DFT results

FePdAgIn [F-43m] (at 8 GPa) was studied in PBEsol, where its lattice constant a equals 6.228 Å, its density equals 10.58 g/cm³, its mean distance to the nearest neighbour equals 2.697 Å, its shortest distance from Ag to its first shell of neighbours equals 2.697 Å, its longest distance from Ag to its first shell of neighbours equals 2.697 Å and its change in volume equals -4.957 %.
Within PBEsol, intermetallic ScMn₆Sn₆ [#191] (AFM, alternating (0001) planes) is found to have a lattice constant a of 5.350 Å, a lattice constant c of 8.767 Å, a density of 8.305 g/cm³ and a mean distance to the nearest neighbour of 2.702 Å. Experimentally, ScMn6Sn6 (P6/mmm) has a = 5.489, c = 8.989 Å.
TaVC2 [P-6m2] (-1% uniaxial strain along [0001]) was studied in PBE, where its lattice constant a equals 3.046 Å, its lattice constant c equals 5.015 Å, its density equals 10.54 g/cm³, its mean distance to the nearest neighbour equals 2.133 Å, its shortest distance from Ta to its first shell of neighbours equals 2.218 Å and its longest distance from Ta to its first shell of neighbours equals 2.218 Å.
Ge2SiN4 [Imma] (-2% biaxial strain in the (001) plane) was studied in PBE, where its lattice constant a equals 5.621 Å, its lattice constant b equals 5.649 Å, its lattice constant c equals 8.269 Å, its density equals 5.802 g/cm³, its mean distance to the nearest neighbour equals 1.896 Å and its shortest distance from Ge to its first shell of neighbours equals 1.874 Å.
Within PBE+D3(BJ), rhombohedral indium monoselenide is found to have a lattice constant a of 4.037 Å, a lattice constant c of 24.91 Å, a density of 5.492 g/cm³, a mean distance to the nearest neighbour of 2.661 Å, a shortest distance from Se to its first shell of neighbours of 2.660 Å and a longest distance from Se to its first shell of neighbours of 2.661 Å. In the lab, it shows a = 4.02, c = 25.05 Å (rhombohedral) and a density of 5.59 g/cm³ (rhombohedral).
Within PBE, HfTiO4 [P2/c] (+1.6% biaxial strain in the (001) plane) is found to have a lattice constant a of 4.862 Å, a lattice constant b of 5.711 Å, a lattice constant c of 5.017 Å, a density of 6.926 g/cm³, a mean distance to the nearest neighbour of 1.946 Å and a shortest distance from Hf to its first shell of neighbours of 2.042 Å. Experiment gives unstrained HfTiO4 (Pbcn) a density of 7.21 g/cm³.
the scandium indium aluminum nitride ScIn₄AlN₆ [#8] was studied in PBE, where its lattice constant a equals 12.78 Å, its lattice constant b equals 3.484 Å, its lattice constant c equals 8.254 Å, its density equals 5.748 g/cm³, its mean distance to the nearest neighbour equals 2.068 Å and its β of the conventional cell equals 104.8 °.
HZO (HfZrO₄) [#50] was studied in PBEsol, where its lattice constant a equals 5.050 Å, its lattice constant b equals 5.153 Å, its lattice constant c equals 5.047 Å, its density equals 8.438 g/cm³, its mean distance to the nearest neighbour equals 2.056 Å and its shortest distance from Zr to another atom equals 2.086 Å.
the indium gallium arsenide In₃GaAs₄ [#160] (uniaxial [0001] strain of +3.6%) was studied in PBE, where its lattice constant a equals 4.274 Å, its lattice constant c equals 43.68 Å, its density equals 5.147 g/cm³, its mean distance to the nearest neighbour equals 2.626 Å, its shortest distance from Ga to its first shell of neighbours equals 2.544 Å and its longest distance from Ga to its first shell of neighbours equals 2.596 Å.
Nb₂SSe₂Te [#156] (+1% equibiaxial strain in (0001)) was studied in PBE+D3(BJ), where its lattice constant a equals 3.475 Å, its lattice constant c equals 12.55 Å, its density equals 6.371 g/cm³, its mean distance to the nearest neighbour equals 2.586 Å, its shortest distance from Nb to its first shell of neighbours equals 2.449 Å and its longest distance from Nb to its first shell of neighbours equals 2.608 Å.
Within PBE, intermetallic LiZrNbAg [#25] (+1% equibiaxial strain in (100)) is found to have a lattice constant a of 2.756 Å, a lattice constant b of 4.496 Å, a lattice constant c of 11.97 Å, a density of 6.694 g/cm³, a mean distance to the nearest neighbour of 2.696 Å and a shortest distance from Li to its first shell of neighbours of 2.626 Å.
Within PBEsol, the vanadium cobalt nickel silicide VCo₂NiSi₈ [#123] (at 4 gigapascals) is found to have a lattice constant a of 5.188 Å, a lattice constant c of 5.838 Å, a density of 4.779 g/cm³, a mean distance to the nearest neighbour of 2.301 Å and a mean distance from the V site to its 8 nearest neighbours of 2.418 Å.
Within PBE+D3(BJ), bismuth oxyselenide (Bi₂O₂Se) [#166] is found to have a lattice constant a of 3.789 Å, a lattice constant c of 24.37 Å, a density of 8.695 g/cm³ and a mean distance to the nearest neighbour of 2.459 Å.
rutile tin dioxide (-1.2% equibiaxial strain in (110)) was studied in PBEsol, where its lattice constant a equals 4.752 Å, its lattice constant c equals 3.173 Å, its density equals 6.986 g/cm³, its mean distance to the nearest neighbour equals 2.048 Å, its shortest distance from Sn to its first shell of neighbours equals 2.038 Å and its longest distance from Sn to its first shell of neighbours equals 2.070 Å. Experiment gives unstrained SnO2 (P42/mnm) a = 4.74, c = 3.187 Å (powder, room-temperature XRD). Experiment gives unstrained SnO2 (cassiterite, P42/mnm) a density of 6.9 g/cm³ (specific gravity).
Within PBE, Ba₂SrZr₂SnO₉ [#156] is found to have a lattice constant a of 5.937 Å, a lattice constant c of 7.262 Å, a density of 6.049 g/cm³, a mean distance to the nearest neighbour of 2.262 Å, a shortest distance from Sr to its first shell of neighbours of 2.903 Å and a longest distance from Sr to its first shell of neighbours of 2.977 Å.
the yttrium indium aluminum nitride Y₂In₂AlN₅ [#44] (at 9 gigapascals) was studied in PBE, where its lattice constant a equals 3.254 Å, its lattice constant b equals 4.706 Å, its lattice constant c equals 16.10 Å, its density equals 6.794 g/cm³, its mean distance to the nearest neighbour equals 2.239 Å and its shortest distance from In to its first shell of neighbours equals 2.228 Å.
Within PBEsol, GaAl2N3 [Immm] is found to have a lattice constant a of 2.905 Å, a lattice constant b of 4.107 Å, a lattice constant c of 8.719 Å, a density of 5.290 g/cm³ and a mean distance to the nearest neighbour of 2.030 Å.
the cadmium manganese zinc telluride CdMn₂ZnTe₄ [#8] (-1% equibiaxial strain in (001)) was studied in PBEsol, where its lattice constant a equals 14.46 Å, its lattice constant b equals 4.390 Å, its lattice constant c equals 7.795 Å, its density equals 5.429 g/cm³, its mean distance to the nearest neighbour equals 2.674 Å and its shortest distance from Cd to its first shell of neighbours equals 2.801 Å.
Within PBE, SnSiO4 [C2] (-2.4% biaxial strain in the (010) plane) is found to have a lattice constant a of 8.924 Å, a lattice constant b of 5.330 Å, a lattice constant c of 8.955 Å, a density of 3.288 g/cm³, a mean distance to the nearest neighbour of 1.766 Å and a shortest distance from Si to its first shell of neighbours of 1.622 Å.
CdTe [P6422] (-2% uniaxial strain along [0001]) was studied in PBEsol, where its lattice constant a equals 4.574 Å, its lattice constant c equals 10.08 Å, its density equals 6.547 g/cm³, its mean distance to the nearest neighbour equals 2.838 Å, its shortest distance from Te to its first shell of neighbours equals 2.838 Å and its longest distance from Te to its first shell of neighbours equals 2.838 Å. Experiment gives unstrained CdTe (F-43m) a density of 5.85 g/cm³ (polycrystal, hot-pressed).
SnSi5Ge6 [P-4m2] was studied in PBEsol, where its lattice constant a equals 3.988 Å, its lattice constant c equals 16.97 Å, its density equals 4.276 g/cm³ and its mean distance to the nearest neighbour equals 2.431 Å.
Within PBEsol, Sr2HfTiO6 [I4/m] (-1% biaxial strain in the (001) plane) is found to have a lattice constant a of 5.544 Å, a lattice constant c of 8.094 Å, a density of 6.642 g/cm³, a mean distance to the nearest neighbour of 2.087 Å, a shortest distance from Ti to its first shell of neighbours of 1.942 Å and a longest distance from Ti to its first shell of neighbours of 1.981 Å.
intermetallic LuMn₂NiGa₂ [#189] was studied in PBE, where its lattice constant a equals 8.962 Å and its lattice constant c equals 4.123 Å.
Within PBEsol, B2 NiAl [Pm-3m] is found to have a lattice constant a of 2.862 Å, a density of 6.069 g/cm³, a mean distance to the nearest neighbour of 2.478 Å, a shortest distance from Al to its first shell of neighbours of 2.478 Å and a longest distance from Al to its first shell of neighbours of 2.478 Å. When it is measured, a = 2.88 Å (CsCl type, 298 K) and the density is 5.9 g/cm³ (B2).